Calculated properties

Compound & Space group & System & Functional & Remark & Result & measured \\
\hline
La3RhIn3Sn2 & P-62m & - & PET-MAD-S 1.6 (machine-learned potential) & - & incompressibility 54 GPa & - \\
La2TbAg & P4/mmm & - & GGA-PBEsol & - & electronic DOS in a window of about ±0.2 eV centered on the Fermi energy 2.683 states/eV per atom; average vF 1.325 10⁵ m/s; spin polarization near the Fermi level -53.01 %; maximum site-projected spin moment 6.098 Bohr magnetons; energy difference ΔE with respect to the I4/mmm phase 21.70 meV/atom & - \\
InSc2Al4N7 & R3m & - & HSE & - & calculated band gap 2.7 eV & - \\
FeIn12 & Im-3 & - & GGA-PBEsol & - & calculated band gap 0.0 eV & - \\
In2AlPAs2 & Pm & - & PET-OMAD-S (machine-learned potential) & - & Debye temperature from elastic constants 278.4 K & - \\
Zr2W2N3 & C2/m & +1.6% strain applied along the [100] axis & PET-OMat-S (machine-learned potential) & - & mean atomic volume 13 Å³/atom & - \\
HfMn2Ni9 & I4/mmm & I4/mmm order with 56% unlike pairs & r2SCAN+rVV10 & doubtful: it includes the strain energy of another functional's geometry & energy per atom referenced to the P4/mmm atomic arrangement 9.009 meV/atom & - \\
In2MoO6 & I-42m & - & r²SCAN & - & polycrystalline shear modulus in the Voigt-Reuss-Hill approximation 49.54 GPa; VRH-averaged elastic modulus E 134.1 GPa; single-crystal elastic constant C11 189.9 GPa; single-crystal elastic constant C12 145.7 GPa; single-crystal elastic constant C13 113.6 GPa & - \\
ZnSnSe & P3m1 & - & OFR2 & - & electronic DOS in a window of about ±0.2 eV centered on the Fermi energy 0.339 states/eV per atom; average vF 8.351 10⁵ m/s & - \\
TiSHI & R3m & - & LDA & - & electron band mass 1.13 m_e & - \\
Ag3Cu3Sn2 & R3m & - & PET-OMat-S (machine-learned potential) & - & mean atomic volume 17 Å³/atom & - \\
Rh5NiAl6 & Cmmm & - & GGA-PBEsol & - & Debye temperature from elastic constants 453.0 K & - \\
Co2InAg3Au4 & Amm2 & - & WC & not the ground state & electronic DOS in a window of about ±0.2 eV centered on the Fermi energy 0.918 states/eV per atom; spin polarization near the Fermi level -65.22 %; maximum site-projected spin moment 1.824 Bohr magnetons & - \\
C6H2Cl2O4 & P2_1/c & biaxial ε∥ = +1%, (001) plane & rVV10 & doubtful: the cell isn't fully relaxed & mean atomic volume 12 Å³/atom & unstrained C6H2Cl2O4 (P21/c): volume 12.31 Å³/atom (100 K, diffraction) \\
Y3Cu4Ge4 & Immm & +3% uniaxial strain along [001] & GGA-PBEsol & - & mean atomic volume 17 Å³/atom & - \\
NbMn2Ga & Fm-3m & with the lattice vectors of MoMn2Ga & MACE-MPA-0 (machine-learned potential) & - & polycrystalline shear modulus in the Voigt-Reuss-Hill approximation 112.4 GPa; VRH-averaged elastic modulus E 290.7 GPa; single-crystal elastic constant C11 327.6 GPa; single-crystal elastic constant C12 187.2 GPa; single-crystal elastic constant C44 154.2 GPa; νH 0.293 & - \\
Ti4CoAu8Al3 & P4/mmm & at a pressure of 8 GPa & optB86b-vdW & - & net magnetic moment μ 0.3 μB per atom & - \\
PtNi7 & P-6m2 & biaxial ε∥ = -2.4%, (0001) plane & GGA-PBEsol & - & mean atomic volume 11 Å³/atom & - \\
As2TeSeBr2 & Cm & - & LDA & doubtful: it includes the strain energy of another functional's geometry & total energy with respect to the Pm configuration with 46% unlike-atom pairs 91.73 meV/atom & - \\
Mg2GeO4 & I-42d & - & GGA-PBEsol & - & calculated smallest direct gap 3.316 eV & Mg2GeO4 (spinel, Fd-3m): optical gap 5.1 eV (film, spectroscopic ellipsometry) \\
Al6N3P2As & Pmm2 & at a pressure of 8 GPa & rMS-RPBEl & - & calculated band gap 0.0 eV & - \\
Hf4Zn2Ga5 & P2/m & - & r2SCAN+SOC & - & electronic DOS in a window of about ±0.4 eV centered on the Fermi energy 0.380 states/eV per atom & - \\
FeIr4 & C2/m & biaxial ε∥ = -2%, (001) plane & PET-OMat-S (machine-learned potential) & - & energy difference ΔE with respect to the unstrained lattice 22.98 meV/atom; mean in-plane stress (negative in compression) -14.59 GPa & - \\
Se7O6F30 & R-3 & - & LDA & - & electron band mass 1.63 m_e & - \\